DFT results

| Formula | Space group | Case | Method | Remark | V/N [A^3/atom] | experiment |
|---|---|---|---|---|---|---|
| trigonal Pb<sub>3</sub>Al<sub>2</sub>La<sub>2</sub>Ge | P3m1 | - | DFT-PBEsol | - | 27.5 | - |
| monoclinic Ge<sub>2</sub>Sb<sub>2</sub>Te<sub>3</sub>S<sub>2</sub> | Cm | - | DFT (LDA) | - | 27.1 | - |
| Ca2HfNb3Ir4 | C222 | at 4 GPa | DFT-PBEsol | - | 20.0 | - |
| tetragonal MnNaCs<sub>2</sub>ClF<sub>5</sub> | I4mm | - | DFT-PBEsol | - | 19.2 | - |
| NiAs-type NbS | P6<sub>3</sub>/mmc | at p = 2.5 GPa | HSE12s | - | 15.0 | NbS (P63/mmc) at ambient pressure: volume 15.42 Å³/atom (diffraction) |
| CoN | F-43m | -1% biaxial strain in the (110) plane | DFT-PBEsol | - | 9.3 | - |
| YCuZnGe2 | I4mm | - | DFT (r2SCAN) | - | 17.8 | - |
| rhombohedral CrCaF<sub>6</sub> | R-3 | - | DFT (r2SCAN) | doubtful: two programs disagree under PBEsol | 14.3 | volume 14.54 Å³/atom (diffraction) |